Y3Pd5Ag (space group P63/mcm) / DFT (r2SCAN) / electrons per atom (filled shells, Y 4d): 1.9 / band centre from the Fermi level (filled shells, Y 4d): -2.79 eV / electrons per atom (filled shells, Pd 4d): 9.3 / band centre from the Fermi level (filled shells, Pd 4d): -3.17 eV / electrons per atom (filled shells, Ag 4d): 9.8 / band centre from the Fermi level (filled shells, Ag 4d): -4.91 eV
Ag₃ZnGa₃ (space group P6₃/m) / DFT (r2SCAN) / electrons per atom (filled shells, Ag 4d): 9.8 / band centre from the Fermi level (filled shells, Ag 4d): -5.44 eV / electrons per atom (filled shells, Zn 3d): 10 / band centre from the Fermi level (filled shells, Zn 3d): -7.93 eV / electrons per atom (filled shells, Ga 4s): 1.3 / band centre from the Fermi level (filled shells, Ga 4s): -6.07 eV
SrSb₃ (space group C2/m) / r2SCAN+rVV10 / formation energy: -0.61 eV per atom
C8H18N3S3V (space group P21) / r2SCAN+rVV10 / bulk modulus: 13 GPa
Mn₃Cr₃O₈ (space group C2/m) / r2SCAN+U / nearest neighbours (Mn–O): 1.95 Å / nearest neighbours (Cr–O): 1.98 Å
Ca₄In₃ (space group R3̄m) / DFT (r2SCAN) / reflectance (450 nm): 54 % / reflectance (550 nm): 60 % / reflectance (633 nm): 62 % / reflectance (650 nm): 61 %
CrV₃O₁₀ (space group P4̄m2) / r2SCAN+U+rVV10 / field gradient Vzz (Cr): 1.75 ×10²¹ V/m² / field gradient's asymmetry (Cr): 0.00 / quadrupole coupling size (Cr): 6.33 MHz / highest NQR line (Cr): 3.17 MHz
Mg₂ZnRuO₆ (space group R3) / DFT (r2SCAN) / formation energy: -1.85 eV per atom
Fr3Ca2I2Cl5 (space group I4/mmm) / r2SCAN+rVV10 / energy above hull: 0.0 meV/atom / density: 4.44 g/cm³ / formation energy with spin-orbit coupling: -2.402 eV/atom
Hf₂Pd₉Te (space group P4/mmm) / DFT (r2SCAN) / nearest neighbours (Hf–Pd): 2.76 Å / nearest neighbours (Pd–Pd): 2.79 Å / nearest neighbours (Pd–Te): 2.82 Å
Mn5B2P (space group I4/mcm) / DFT (r2SCAN) / site moments (B): -0.16 μB / site moments (P): -0.13 μB
Sc4As3S (space group Cmmm) / DFT (r2SCAN) / colour CIELAB (L*): 67 / colour CIELAB (a*): -2 / colour CIELAB (b*): -2 / colour CIELAB (C*): 2
Ti2Fe5GaB2 (space group P4/mbm) / DFT (r2SCAN) / field gradient Vzz (Ti): 2.17 ×10²¹ V/m² / field gradient's asymmetry (Ti): 0.29 / quadrupole coupling size (Ti): 13.0 MHz / highest NQR line (Ti): 2.75 MHz / field gradient Vzz (Ga): 0.81 ×10²¹ V/m² / field gradient's asymmetry (Ga): 0.00
CuN₄S₄Cl₂ (space group Pnma) / hybrid DFT (HSE06) / calculated least direct gap: 2.76 eV
HfZrSi2 (space group Pmc21) / DFT (r2SCAN) / nearest neighbours (Si–Si): 2.46 Å / nearest neighbours (Hf–Si): 2.72 Å / nearest neighbours (Zr–Si): 2.72 Å
LaZn₁₃ (space group Fm3̄c) / DFT (r2SCAN) / states at the Fermi level: 0.25 per eV per atom
CsRb₂CrCl₆ (space group P2₁/c) / r2SCAN+U+rVV10 / mean Bader charge (Cs): 0.87 e / mean Bader charge (Rb): 0.87 e / mean Bader charge (Cr): 1.69 e / mean Bader charge (Cl): -0.72 e
HfRhPdIn (space group F4̄3m) / DFT (r2SCAN) / permittivity at 633 nm (ε1): 2.3 / permittivity at 633 nm (ε2): 7.6
vacancy-ordered double perovskite Rb₂ZrCl₆ / r2SCAN+rVV10 / nearest neighbours (Zr–Cl): 2.47 Å / nearest neighbours (Rb–Cl): 3.55 Å
Ac₆MnSi₂S₁₄ (space group P3) / r2SCAN+rVV10 / nearest neighbours (Si–S): 2.10 Å / nearest neighbours (Mn–S): 2.64 Å / nearest neighbours (Ac–S): 2.95 Å
La₂Ni₂Sn (space group C2/c) / DFT (r2SCAN) / formation energy: -0.52 eV per atom
Sr2Au4Ga3Ge (space group P-4m2) / DFT (r2SCAN) / electrons per atom (filled shells, Au 5d): 9.6 / band centre from the Fermi level (filled shells, Au 5d): -5.14 eV / electrons per atom (filled shells, Ga 4s): 1.5 / band centre from the Fermi level (filled shells, Ga 4s): -6.36 eV / electrons per atom (filled shells, Ga 4p): 2.5 / band centre from the Fermi level (filled shells, Ga 4p): -3.07 eV
Cs2TaI4Br2 (space group C2/m) / r2SCAN+rVV10 / volume: 39.7 Å³ per atom
Li₂PuF₈ (space group C2/m) / DFT (r2SCAN) / volume: 12.3 Å³ per atom
Sc₂TlP (space group R3̄m) / DFT (r2SCAN) / electrons per atom (filled shells, Sc 3d): 1.8 / band centre from the Fermi level (filled shells, Sc 3d): -2.20 eV / electrons per atom (filled shells, Tl 6s): 1.5 / band centre from the Fermi level (filled shells, Tl 6s): -6.49 eV / electrons per atom (filled shells, Tl 6p): 2.3 / band centre from the Fermi level (filled shells, Tl 6p): -1.68 eV
RbCuHfSe₃ (space group P2₁/m) / hybrid DFT (HSE06) / calculated least direct gap: 1.14 eV / calculated band gap with spin-orbit coupling: 1.08 eV / calculated least direct gap with spin-orbit coupling: 1.11 eV; vs experiment: RbCuHfSe3 (Cmcm): band gap = 1.2 eV (powder, diffuse reflectance)
TmMn₆Ge₆ (space group P6/mmm) / DFT (r2SCAN) (remark: metallic, and in good metals electrons carry most of the heat) / bulk over shear modulus: 1.37 / longitudinal sound speed: 5.70 km/s / transverse sound speed: 3.46 km/s / mean sound speed: 3.83 km/s / Debye temperature: 468 K / minimum lattice thermal conductivity: 1.2 W/(m K)
NbNiCu (space group Imm2) / DFT (r2SCAN) / plasma frequency: 5.26 eV / rms Fermi velocity: 5.11 ×10⁵ m/s / resistivity times mean free path: 9.87 ×10⁻¹⁶ Ω m² / lowest plasma frequency: 3.76 eV / highest plasma frequency: 6.95 eV / resistivity times mean free path along best axis: 6.31 ×10⁻¹⁶ Ω m²
MgZrTi₃S₈ (space group R3̄m) / DFT (r2SCAN) / volume: 20.3 Å³ per atom
Ba₂Pt (space group P3̄m1) / r2SCAN+rVV10 / colour CIELAB (L*): 67 / colour CIELAB (a*): 1 / colour CIELAB (b*): 19 / colour CIELAB (C*): 20
K3Tl3SnO8 (space group R-3m) / r2SCAN shifted to the HSE06 gap / calculated onset above band gap: 0.75 eV / onset of direct absorption at 10 per μm: 3.61 eV / direct absorption at 589 nm: 0.00 per μm / efficiency of an ideal solar cell 0.5 μm thick by direct absorption: 4.9 %
HfZrNi₄In₂ (space group P6̄m2) / DFT (r2SCAN) / electrons per atom (filled shells, Hf 5d): 3.0 / band centre from the Fermi level (filled shells, Hf 5d): -2.43 eV / electrons per atom (filled shells, Zr 4d): 3.1 / band centre from the Fermi level (filled shells, Zr 4d): -2.26 eV / electrons per atom (filled shells, Ni 3d): 8.8 / band centre from the Fermi level (filled shells, Ni 3d): -1.91 eV